When Ag₅SiO₄ (space group Pnnm) is calculated with HSE06, the calculated band gap E_g is 1.64 eV. When FeCoB₂ (iron cobalt boride) (space group P2₁/m) is calculated with r²SCAN, the calculated band gap E_g is 0.00 eV. When Ag₂Al₂Se₃S (space group C2) is calculated with HSE06, the calculated band gap E_g is 2.58 eV. We ran r²SCAN on Fe₇Ni intermetallic (space group Im-3m) and found that its calculated band gap E_g is 0.00 eV. When CsLaCdS3 (space group Cmcm) is calculated with HSE06, the calculated band gap E_g is 3.61 eV. We ran r²SCAN+rVV10 on In3GaO6 (space group R-3) and found that its calculated band gap E_g is 2.04 eV. We ran G0W0 with spin-orbit coupling on CsP5 (space group Pmc21) and found that its calculated band gap E_g is 2.38 eV. We ran HSE06 on gudmundite (FeSbS) and found that its calculated band gap E_g is 1.31 eV. When LaYTa2(PO4)4(SO4)2 (space group P1) is calculated with HSE06, the calculated band gap E_g is 4.80 eV. When scheelite-type lead(II) molybdate is calculated with r²SCAN+rVV10, the calculated band gap E_g is 2.86 eV. When Ba₃SrNb₂O₉ (barium strontium niobium oxide) (space group P-3m1) is calculated with evGW0, the calculated band gap E_g is 5.17 eV. We ran DD-r²SCANH with spin-orbit coupling on BaAg₂SiS₄ (space group I222) and found that its calculated band gap E_g is 2.46 eV. When BaAg2SiS4 (I-42m) is measured, the band gap is 2.32 eV (powder, diffuse reflectance). When AcSb (actinium antimonide) (space group Fm-3m) is calculated with HSE06, the calculated band gap E_g is 0.11 eV. We ran DD-r²SCANH with spin-orbit coupling on AgZn₂InTe₄ (silver zinc indium telluride) (space group I-4) and found that its calculated band gap E_g is 1.24 eV. When Ag₈InGa₇Se₈S₈ (space group P1) is calculated with r²SCANh, the calculated band gap E_g is 1.75 eV. When Rb₂₄Pb₇SbF₄₈ (space group P1) is calculated with HSE06, the calculated band gap E_g is 1.36 eV. When Y₃TaO₇ (yttrium tantalum oxide) (space group C222₁) (no spin) is calculated with r²SCAN, the calculated band gap E_g is 4.09 eV. We ran DD-RSH-CAM with spin-orbit coupling on defect chalcopyrite mercury thiogallate and found that its calculated band gap E_g is 3.15 eV. In the lab, it shows a band gap of 2.84 eV (single crystal, photoelectric measurements). We ran HSE06 on benitoite-type KMgP₃O₉ and found that its calculated band gap E_g is 7.01 eV. When CuHg2BS4 (space group Pmn21) is calculated with HSE06, the calculated band gap E_g is 1.47 eV. When Ag₈In₈Te₁₅S (space group C2) is calculated with HSEsol, the calculated band gap E_g is 0.97 eV. We ran DD-r²SCANH with spin-orbit coupling on IrAsSe (space group P213) and found that its calculated band gap E_g is 1.90 eV. We ran HSE06 on Ba₃Lu₄O₉ (barium lutetium oxide) (space group R3) and found that its calculated band gap E_g is 4.99 eV. Measurements on it find a band gap of 5.64 eV (powder, diffuse reflectance). When potassium ditungstate (space group P2₁/c) is calculated with DD-r²SCANH with spin-orbit coupling, the calculated band gap E_g is 4.91 eV. We ran HSE06+D3 on In(CH₂N₂)(CH₃PO₃N₂)(CH₅PO₃N₂)₂(OH)·2H₂O (space group P1) and found that its calculated band gap E_g is 5.30 eV. When K4CdP2 (space group R-3m) is calculated with HSE06, the calculated band gap E_g is 1.47 eV. When Al₅Sb₃Te₃ (space group Pmm2) is calculated with HSE06, the calculated band gap E_g is 1.50 eV. We ran DD-r²SCANH with spin-orbit coupling on In6S7 (space group P21/m) and found that its calculated band gap E_g is 0.82 eV. Experiment gives it a band gap of 0.93 eV (optical band-edge spectroscopy). When barium tetratitanate (space group Pmmn) is calculated with HSE06, the calculated band gap E_g is 4.44 eV. Experiment gives BaTi4O9 (Pmmn) a band gap of 3.7 eV. When Ir7Sn4B3 (space group P63/m) is calculated with r²SCAN, the calculated band gap E_g is 0.00 eV. When Y₃Rh intermetallic (space group Pnma) is calculated with r²SCAN, the calculated band gap E_g is 0.00 eV. Measurements on it find a band gap of 0 eV (a metal, no gap). We ran HSE06 on ZnCoFe₄O₈ (zinc cobalt iron oxide) (space group F-43m) and found that its calculated band gap E_g is 2.29 eV. In the lab, ZnCoFe4O8 (alloy, Fd-3m) shows a band gap of 1.31 eV (diffuse reflectance).